Q: What does r2SCAN give for CuPdRhNb (space group I4̄m2, tetragonal)?
A: The elastic shear modulus is 81.8 GPa, the elastic modulus (E) is 218 GPa, the Poisson ratio (ν) is 0.34, the density ρ is 10.6 g/cm3, the bulk modulus B is 221 GPa and the universal anisotropy is 1.1.

Q: What does r2SCAN+U give for Fe₁₄O₁₅ (space group P1̄, triclinic)?
A: The elastic shear modulus is 67.6 GPa, the elastic modulus (E) is 179 GPa, the Poisson ratio (ν) is 0.32, the density ρ is 5.65 g/cm3, the bulk modulus B is 170 GPa and the universal anisotropy is 0.12.

Q: What does r2SCAN+rVV10 give for ZnDyRbTe₃ (space group Cmcm, orthorhombic)?
A: The elastic shear modulus is 13.6 GPa, the elastic modulus (E) is 34.3 GPa, the Poisson ratio (ν) is 0.26, the density ρ is 5.73 g/cm3, the bulk modulus B is 22.0 GPa and the universal anisotropy is 3.0.

Q: What does r2SCAN give for BaMg2Pd (space group Cmcm)?
A: The elastic shear modulus is 17.9 GPa, the elastic modulus (E) is 45.4 GPa, the Poisson ratio (ν) is 0.27, the density ρ is 4.43 g/cm3, the bulk modulus B is 31.6 GPa and the universal anisotropy is 0.36.

Q: What does r2SCAN+rVV10 give for Sb(TeO3)Cl (space group Pnma)?
A: The elastic shear modulus is 13.8 GPa, the elastic modulus (E) is 36.5 GPa, the Poisson ratio (ν) is 0.33, the density ρ is 5.08 g/cm3, the bulk modulus B is 34.3 GPa and the universal anisotropy is 4.1.

Task: estimate the r2SCAN+rVV10 result for Sn₃TeSe₂ (space group P3̄m1, trigonal).
Answer: elastic shear modulus 32.4 GPa, elastic modulus (E) 80.7 GPa, Poisson ratio (ν) 0.25, density ρ 6.28 g/cm3, bulk modulus B 52.7 GPa and universal anisotropy 2.1

Q: What does r2SCAN give for Ir₅Ti₄Mg (space group P4/mmm, tetragonal)?
A: The elastic shear modulus is 91.6 GPa, the elastic modulus (E) is 239 GPa, the Poisson ratio (ν) is 0.31, the density ρ is 13.1 g/cm3, the bulk modulus B is 205 GPa and the universal anisotropy is 0.31.

Task: estimate the r2SCAN result for Ti2FePt (space group P4/mmm).
Answer: elastic shear modulus 57.2 GPa, elastic modulus (E) 154 GPa, Poisson ratio (ν) 0.35, density ρ 9.84 g/cm3, bulk modulus B 167 GPa and universal anisotropy 0.26

Q: What does r2SCAN give for alumina (space group Pbcn, orthorhombic)?
A: The elastic shear modulus is 164 GPa, the elastic modulus (E) is 406 GPa, the Poisson ratio (ν) is 0.24, the density ρ is 4.07 g/cm3, the bulk modulus B is 256 GPa and the universal anisotropy is 0.12.
Experimentally, Al2O3 (R-3c) has a Young's modulus of 380 GPa (FP fiber) and a bulk modulus of 255 GPa. Experimentally, Al2O3 (corundum, R-3c) has a shear modulus of 163 GPa (polycrystal, 298 K). Experimentally, Al2O3 (hexagonal, R-3c) has a density of 3970 kg/m³. Experimentally, Al2O3 (phase not stated) has a Poisson's ratio of 0.27 (ceramic, 99.5% Al2O3).

Q: What does r2SCAN give for BaZnC₂O₆ (space group R3̄, rhombohedral)?
A: The elastic shear modulus is 26.7 GPa, the elastic modulus (E) is 72.3 GPa, the Poisson ratio (ν) is 0.35, the density ρ is 4.32 g/cm3, the bulk modulus B is 70.7 GPa and the universal anisotropy is 2.5.

Q: What does r2SCAN give for InNi₂Er₂ (space group Cmmm, orthorhombic)?
A: The elastic shear modulus is 41.4 GPa, the elastic modulus (E) is 107 GPa, the Poisson ratio (ν) is 0.30, the density ρ is 9.62 g/cm3, the bulk modulus B is 88.3 GPa and the universal anisotropy is 0.87.

Q: What does r2SCAN+U give for Tb₂CoS₂O₁₄Te₂ (space group P1̄, triclinic)?
A: The elastic shear modulus is 29.9 GPa, the elastic modulus (E) is 74.9 GPa, the Poisson ratio (ν) is 0.25, the density ρ is 5.31 g/cm3, the bulk modulus B is 44.6 GPa and the universal anisotropy is 1.7.